Computed values

Calculations on GaPO4 (I-4) with WC yield a theoretical smallest direct gap of 5.188 eV. In experiments on GaPO4 (P3121), the band gap is 7.1 eV. Calculations on WMnFeAl (F-43m) (ε_biax = +1% in the (001) plane) with HSE06 (remark: doubtful) yield a theoretical smallest direct gap of 0.481 eV. With LAK, we obtain for 3C-SiC (F-43m) (+4.5% biaxial strain in the (111) plane, other dimensions held) a theoretical smallest direct gap of 5.143 eV. Experimentally, unstrained SiC (3C, F-43m) has a smallest direct gap of 6.0 eV (298 K). With HSE06, we obtain for InGa3NP2As (Pmm2) (ε_biax = -1.5% in the (001) plane) a theoretical smallest direct gap of 0.644 eV. Calculations on CsK2As (Fm-3m) with HSEsol yield a theoretical smallest direct gap of 1.447 eV. With DSH, we obtain for LiAg2Al3O6 (C2/m) (cell parameters taken from LiAg2Ga3O6) a theoretical smallest direct gap of 4.116 eV. Calculations on zinc-blende AlAs (F-43m) with r2SCAN0 yield a theoretical smallest direct gap of 3.859 eV. In the lab, it shows a smallest direct gap of 2.9 eV (300 K). With PBEsol, we obtain for LaGeN2F (Cmcm) (-2.4% uniaxial strain along [100], other dimensions held) a theoretical smallest direct gap of 1.368 eV. Calculations on magnesium aluminum oxide (Cmcm) (+0.5% axial strain in the [001] direction) with HSE06 yield a theoretical smallest direct gap of 7.080 eV. With PBEsol+D3, we obtain for Ga3AlPAs3 (Pmm2) (-1.5% uniaxial strain along [010]) a theoretical smallest direct gap of 1.049 eV. Calculations on GaAl3N3P (Amm2) (-1% axial strain in the [010] direction) with r2SCANh yield a theoretical smallest direct gap of 0.522 eV. With GW (G0W0 from r2SCAN), we obtain for Na2ZnSiTe4 (I-4) a theoretical smallest direct gap of 3.054 eV. With TPSSh, we obtain for Zn4S2SeTe (I-42m) a theoretical smallest direct gap of 2.115 eV. With HSE06, we obtain for CdGaPSe (R3m) a theoretical smallest direct gap of 1.523 eV. Calculations on calcium telluride (P63/mmc) (under uniaxial strain of +1.5% in the [1-100] direction, other dimensions fixed) with vdW-DF3-opt1 yield a theoretical smallest direct gap of 1.833 eV. Calculations on Na2Mg2SbBi (P4mm) with PBEsol yield a theoretical smallest direct gap of 0.611 eV. With r2SCAN+D3(BJ), we obtain for Ba2ZnSeO6 (Fm-3m) (ε_biax = +1.2% in the (001) plane) a theoretical smallest direct gap of 0.207 eV. Calculations on SnSi3 (P-4m2) (at a pressure of 0.5 GPa) with HSE06 yield a theoretical smallest direct gap of 1.056 eV. With GW (G0W0 from PBEsol), we obtain for KTaAs2 (I-42d) a theoretical smallest direct gap of 1.264 eV. With HSE06, we obtain for HgAlSI (P3m1) a theoretical smallest direct gap of 1.511 eV. Calculations on AgInS2O8 (C2/m) with rSCAN yield a theoretical smallest direct gap of 3.260 eV. With LAK, we obtain for BeCd2ZnS4 (R3m) (-1.2% axial strain in the [11-20] direction) a theoretical smallest direct gap of 2.359 eV. With HSE06, we obtain for In5AlP4As2 (P3m1) (ε_biax = +2.4% in the (0001) plane) a theoretical smallest direct gap of 1.144 eV, an energy relative to the unstrained cell of 13.05 meV/atom and a mean in-plane stress, positive in tension of 3.276 GPa. With rev-vdW-DF2, we obtain for gamma-gallium(II) selenide (R3m) a theoretical smallest direct gap of 0.652 eV. In the lab, it shows a band gap of 2.0 eV. With r²SCAN, we obtain for MgHgTe2 (P3m1) (at a pressure of 3 GPa) a theoretical smallest direct gap of 0.796 eV. With r²SCAN, we obtain for indium tantalate (C2/m) (+1.5% axial strain in the [010] direction) a theoretical smallest direct gap of 4.648 eV. Calculations on Ba4Y3LuO10 (Cm) ((010) biaxial strain, ε∥ = -3%, ε⊥ = 0) with DSH+SOC yield a theoretical smallest direct gap of 5.537 eV. With HSE06+D3(BJ), we obtain for SiP (R-3m) (+2% biaxial strain in the (0001) plane) a theoretical smallest direct gap of 2.237 eV. When unstrained SiP (Cmc21) is measured, the band gap is 1.71 eV. Calculations on chalcopyrite zinc tin nitride with vdW-DF3-opt2 (remark: doubtful: the gap is so narrow that the bands may be crossed or inverted) yield a theoretical smallest direct gap of 0.019 eV. Calculations on GeSn2Se6 (C2/m) with HSE06 yield a theoretical smallest direct gap of 0.933 eV. With TASK, we obtain for ZnCd3SSe2Te (Cm) (+3% axial strain in the [010] direction) a theoretical smallest direct gap of 1.928 eV. With HSE06, we obtain for MgCd2S2Se (Imm2) (at a pressure of 1 GPa) a theoretical smallest direct gap of 2.446 eV.